Crystal	Symmetry	System	Method	Remark	Ionization potential [eV]	expt.
ThPo2Br2(001)	C2/m	13.5 Å film	HSEsol	-	5.1	-
InGaAs2(010)	Pmc2_1	21.6 Å film	DFT-LDA	-	4.9	-
YHBrI	P63mc	sheet, 2 layers	HISS	doubtful	6.9	-
zinc-blende InP	F-43m	(110) surface, 18.7 Å film	mBEEF	-	5.6	ionisation energy = 5.85 eV ((110) face, photoemission)
VPt3S2Se6	-	sheet	HISS	-	6.3	-
CdZnS2	Pmc21	(010) surface, 6.9 Å film	HSE	-	6.5	-
SrS3	-	(100) film, about 13 Å thick, with Se for the outermost S	sX-LDA	-	6.0	-
YScN2	I41/amd	(110) surface, 9.9 Å film	DFT-LDA	-	3.5	-